Calculated properties

| Formula | Space group | System | Theory | Remark | Result | measured |
|---|---|---|---|---|---|---|
| GaAlRu₄La₄ | C2 | -2.4% equibiaxial strain in (100) | PBEsol | - | mean density of states in a window of roughly ±0.2 eV centred on EF 0.630 states/eV per atom; strain energy 7.028 meV atom⁻¹; half-trace of the in-plane stress tensor (compression negative) -2.069 GPa | - |
| SnTe (tin telluride) | P6₃/mmc | same cell size and shape as PbTe | PBEsol | - | mean density of states in a window of roughly ±0.2 eV centred on EF 0.168 states/eV per atom; average electron speed at the Fermi level 5.482 10⁵ m/s; G_VRH 18.32 GPa; aggregate Young's modulus Y (VRH) 46.20 GPa; C11 44.28 GPa; C12 18.65 GPa | unstrained SnTe (Fm-3m): shear modulus = 20.8 GPa (isotropic average of measured elastic constants), Young's modulus = 51.2 GPa (ultrasonic pulse echo) |
| Lu₃SiN | Cmcm | - | MS-B86bl | - | mean density of states in a window of roughly ±0.2 eV centred on EF 0.728 states/eV per atom | - |
| Ta₅C₃P₂ | R3̄m | ε_[0001] = +3%, uniaxial | MS-PBEl | - | mean density of states in a window of roughly ±0.2 eV centred on EF 0.258 states/eV per atom | - |
| AuPt₅P | P4/mmm | - | PBEsol | - | mean density of states in a window of roughly ±0.2 eV centred on EF 0.699 states/eV per atom; G_VRH 59.83 GPa; aggregate Young's modulus Y (VRH) 166.1 GPa; C11 311.2 GPa; C12 255.4 GPa; C13 188.1 GPa | - |
| MoTiAs₂ | Pmc2₁ | - | PBEsol | - | mean density of states in a window of roughly ±0.2 eV centred on EF 0.434 states/eV per atom | - |
| Cu₂Pt₃Ti | Cmmm | - | rev-vdW-DF2 | - | mean density of states in a window of roughly ±0.2 eV centred on EF 0.391 states/eV per atom | - |
| AuSc₂Ge₃ | P3m1 | - | PBEsol | - | mean density of states in a window of roughly ±0.2 eV centred on EF 0.500 states/eV per atom | - |
| Fe₅Ta₄Ti | P4/mmm | (001) plane strained biaxially by +2.4%, remaining dimensions unchanged | PBEsol | doubtful | mean density of states in a window of roughly ±0.2 eV centred on EF 0.765 states/eV per atom; spin polarization P close to the Fermi level 70.41 %; strain energy 23.86 meV atom⁻¹ | - |
| Al₃Ni₂ | I4/mmm | ε_[100] = -1.2%, uniaxial | N12 | - | mean density of states in a window of roughly ±0.2 eV centred on EF 0.254 states/eV per atom; strain energy 0.625 meV atom⁻¹; stress along the uniaxial loading direction (positive for tension) -1.623 GPa | - |
| GaPt₂Fe | I4/mmm | uniaxially strained by +2% along [001], zero transverse strain | OFR2 | - | mean density of states in a window of roughly ±0.2 eV centred on EF 0.406 states/eV per atom; average electron speed at the Fermi level 5.465 10⁵ m/s; spin polarization P close to the Fermi level -37.72 %; largest atomic spin magnetic moment 3.015 μB | - |
| Nb3In | Pm-3n | -1% biaxial strain in the (001) plane | PBEsol | - | mean density of states in a window of roughly ±0.2 eV centred on EF 1.508 states/eV per atom; strain energy 2.923 meV atom⁻¹; half-trace of the in-plane stress tensor (compression negative) -2.654 GPa | - |
| FeZr₂Hf₄As₂ | Amm2 | ε_[010] = -2%, uniaxial | SOGGA | - | mean density of states in a window of roughly ±0.2 eV centred on EF 0.893 states/eV per atom; strain energy 4.445 meV atom⁻¹; stress along the uniaxial loading direction (positive for tension) -3.543 GPa | - |
| MnP-type molybdenum monoarsenide | - | ε_[010] = +0.75%, uniaxial | vdW-DF3-opt1 | - | mean density of states in a window of roughly ±0.2 eV centred on EF 0.598 states/eV per atom | - |
| AsBi₃Se₂Te₄ | Imm2 | - | r2SCAN | - | mean density of states in a window of roughly ±0.2 eV centred on EF 0.536 states/eV per atom | - |
| In₂CoSc₃ | P4/mmm | under an applied pressure of 10 GPa | WC | - | mean density of states in a window of roughly ±0.2 eV centred on EF 0.547 states/eV per atom | - |
| PtRu₇ | Fmm2 | ε_[010] = +2%, uniaxial | LAK | - | mean density of states in a window of roughly ±0.2 eV centred on EF 0.877 states/eV per atom | - |
| Li₃Ag₅ | P4/mmm | under an applied pressure of 3 GPa | PBEsol | - | mean density of states in a window of roughly ±0.2 eV centred on EF 0.330 states/eV per atom | - |
| Ni₃Pt₂Fe₃Mn₂ | P4/mmm | - | LDA | doubtful | mean density of states in a window of roughly ±0.2 eV centred on EF 1.145 states/eV per atom; spin polarization P close to the Fermi level 7.23 %; largest atomic spin magnetic moment 2.711 μB | - |
| InCu₆La₂ | P3̄m1 | - | MS-PBEl | - | mean density of states in a window of roughly ±0.2 eV centred on EF 0.533 states/eV per atom | - |
| Nb3Ni4 | I4/mmm | +1.5% biaxial strain in the (110) plane, other dimensions held | r2SCAN | - | mean density of states in a window of roughly ±0.2 eV centred on EF 0.611 states/eV per atom; strain energy 8.422 meV atom⁻¹; half-trace of the in-plane stress tensor (compression negative) 6.832 GPa | - |
| MgCoTi₂ | F4̄3m | - | PBEsol+SOC | - | mean density of states in a window of roughly ±0.2 eV centred on EF 1.278 states/eV per atom; largest atomic spin magnetic moment 0.799 μB; largest magnitude of the atomic orbital moment μL 0.028 μB | - |
| Au₃Cu₂La₂ | C2/m | under an applied pressure of 3 GPa | SG4 | - | mean density of states in a window of roughly ±0.2 eV centred on EF 0.598 states/eV per atom | - |
| L12 Fe₃Ge | - | ε_[001] = -1%, uniaxial | LDA | - | mean density of states in a window of roughly ±0.2 eV centred on EF 1.168 states/eV per atom; average electron speed at the Fermi level 1.848 10⁵ m/s; spin polarization P close to the Fermi level -41.82 %; largest atomic spin magnetic moment 1.893 μB; MAE per atom (> 0 for easy axis) -0.018 meV atom⁻¹; magnetocrystalline anisotropy energy per unit volume (positive values favor an easy axis) -0.259 MJ/m³ | unstrained Fe3Ge (Pm-3m): ordered moment = 2.2 μB (for Fe, magnetization and Mossbauer spectroscopy) |